| Crystal | Space group | Case | experiment | Functional | Result |
|---|---|---|---|---|---|
| wurtz-stannite Cu2ZnSiS4 | - | +1.5% [001] uniaxial strain | Cu2ZnSiS4 (Pmn21): a = 7.437, b = 6.4, c = 6.139 Å (single crystal, 296 K, single-crystal X-ray diffraction, on the paper's own axes); unstrained Cu2ZnSiS4 (orthorhombic, Pmn21): density = 3.964 g/cm³ (calculated from X-ray cell) | r2SCAN | unit-cell edge length a 7.286 Å; lattice parameter b 6.386 Å; c 6.207 Å; density 4.011 g/cm^3; average distance from each atom to its closest neighbor 2.205 Å; shortest Zn nearest-neighbour distance 2.326 Å |
| orthorhombic Cd2Hg3S3Se2 | Imm2, orthorhombic | (001) biaxial strain, ε = +2.4% | - | PBEsol | lowest q = 0 optical phonon frequency ν_opt (minus sign if imaginary) 23.75 cm-1 |